Calculated properties

In4Ga2P5As (Pm, No. 6) (biaxially strained by +2% in the (100) plane, cell otherwise fixed) was studied in HSE06@PBE, where its theoretical smallest direct gap equals 0.778 eV.

Within DFT-PBE, Li5BiO (F-43m, No. 216) (at a pressure of 8 GPa) is found to have a theoretical band gap of 0.80 eV.

Within DFT-r2SCAN, Zr2CN (P3m1, No. 156) is found to have a density of states within about 0.4 eV of the Fermi level of 0.239 states/eV per atom.

Within DFT-r2SCAN, chalcopyrite CuGaS2 (I-42d) (+1.2% biaxial strain in the (100) plane) is found to have an energy relative to the unstrained cell of 1.494 meV/atom and a mean in-plane stress, positive in tension of 1.255 GPa.

Within DFT-PBEsol, TiVO4 (I-4m2, No. 119) (biaxially strained by +2.25% in the (110) plane, cell otherwise fixed) is found to have a density of states within about 0.2 eV of the Fermi level of 0.554 states/eV per atom, a spin polarisation near the Fermi level of 93.37 %, a largest spin moment on one atom of 0.957 μB, an energy relative to the unstrained cell of 12.09 meV/atom and a mean in-plane stress, positive in tension of 7.968 GPa.

WMoS2Se2 (P3m1) (-1% uniaxial strain along [11-20]) was studied in GFN1-xTB (tight binding), where its volume equals 18.0 Å³/atom.

LuTaO4 (Cmmm, No. 65) was studied in SevenNet-l3i5 (machine-learned potential) (remark: without LO-TO splitting), where its highest zone-center phonon equals 788 cm-1.

Hf4VCN4 (R3m, No. 160) was studied in DFT-r2SCAN, where its density of states within about 0.2 eV of the Fermi level equals 0.422 states/eV per atom.

Within DFT-PBE, PdCo (R-3m, No. 166) is found to have a volume of 13.4 Å³/atom.

NaSn2As2 (R-3m) (+1.5% biaxial strain in the (0001) plane) was studied in PET-OMAD-S (machine-learned potential), where its energy relative to the unstrained cell equals 3.502 meV/atom and its mean in-plane stress, positive in tension equals 1.437 GPa.

Within GLLB-SC, Al3B5N8 (Cm) is found to have a theoretical smallest direct gap of 5.576 eV.

Sc5InN6 (P2/m, No. 10) was studied in DFT-HSE06, where its theoretical band gap equals 1.56 eV.

Within DFT-PBE, HfMoO5 (Pmn21, No. 31) (+2.4% uniaxial strain parallel to [010]) is found to have a lattice constant a of 3.853 Å, a lattice constant b of 4.065 Å, a lattice constant c of 13.17 Å, a density of 5.707 g/cm³, a mean distance to the nearest neighbour of 1.895 Å and a shortest distance from Mo to its first shell of neighbours of 1.716 Å.

CdZn5O6 (P3m1, No. 156) ((0001) biaxial strain, ε = +1%) was studied in GLLB-SC, where its theoretical smallest direct gap equals 1.455 eV.

Within r2SCAN+D3(BJ), orthorhombic SiSe2 (Ibam, No. 72) ((001) biaxial strain, ε = +1.5%) (remark: without LO-TO splitting) is found to have a highest zone-center phonon of 508 cm-1. In the lab, unstrained SiSe2 (bulk chain structure of edge-sharing tetrahedra, Ibam) shows a highest zone-centre phonon of 515 cm⁻¹ (Raman).

MgZn2Te3 (P3m1, No. 156) was studied in DFT-PBEsol, where its formation energy equals -0.53 eV/atom.

rhombohedral BaTiO3 (R3m) was studied in DFT-PBE, where its volume equals 13.5 Å³/atom. Experiment gives it a volume of 12.84 Å³/atom (diffraction).

Within DFT (LDA), CdZnS2 (P-4m2, No. 115) (+2% uniaxial strain parallel to [110]) is found to have a lattice constant a of 3.914 Å, a lattice constant c of 5.562 Å, a density of 4.717 g/cm³, a mean distance to the nearest neighbour of 2.361 Å, a shortest distance from Cd to its first shell of neighbours of 2.488 Å and a longest distance from Cd to its first shell of neighbours of 2.488 Å.

Within HSE06@PBE, SnSi2GeO8 (P1, No. 1) is found to have a theoretical smallest direct gap of 5.138 eV.

SnWO5 (I4mm, No. 107) was studied in HSE06@PBE, where its theoretical band gap equals 4.02 eV.

Within DFT (LDA), SnSi2O6 (C2) is found to have a mean distance from the Sn site to its 4 nearest neighbours of 1.927 Å.

Hf3CoPd2Ge3 (Amm2, No. 38) was studied in DFT-PBE, where its longest distance from Co to its first shell of neighbours equals 2.438 Å.

Within DFT-PBE, IrAl3 (C2/m, No. 12) is found to have a volume of 14.8 Å³/atom.

Ga2B3N4As (R3m, No. 160) ((0001) biaxial strain, ε = -1.2%) was studied in PBE+D3(BJ), where its density of states within about 0.2 eV of the Fermi level equals 0.135 states/eV per atom, its energy relative to the unstrained cell equals 4.891 meV/atom and its mean in-plane stress, positive in tension equals -6.783 GPa.

W2MoSi6 (C222, No. 21) was studied in AM05 (remark: without LO-TO splitting), where its highest zone-center phonon equals 430 cm-1.

An ultrathin sheet of TlGaSSe was studied in DFT-PBEsol (remark: doubtful), where its electron affinity equals 4.19 eV.

Within GFN1-xTB (tight binding), Al8P5As3 (Pm, No. 6) (remark: without LO-TO splitting) is found to have a highest zone-center phonon of 414 cm-1.

rutile TiO2 was studied in DFT-PBEsol (remark: doubtful), where its lowest optical phonon at the zone centre (negative if imaginary) equals 83.20 cm⁻¹.

LiBeAs (P4/nmm, No. 129) ((110) biaxial strain, ε = +1.5%) was studied in revPBE, where its theoretical smallest direct gap equals 1.540 eV.

Within PBE+D3, MgSnZn2O4 (P-42m, No. 111) (-0.8% uniaxial strain parallel to [001]) (remark: doubtful) is found to have a hole mass (harmonic mean over directions) of 1.695 m_e.

Within WC, MgZn3O4 (P3m1, No. 156) (+4.5% strain along [0001], no Poisson relaxation) is found to have a theoretical band gap of 0.96 eV. As measured, MgZn3O4 (alloy, P63mc) has a band gap of 3.83 eV (film, optical absorption).

Ge2SiC (R3m) was studied in GFN1-xTB (tight binding), where its volume equals 17.1 Å³/atom.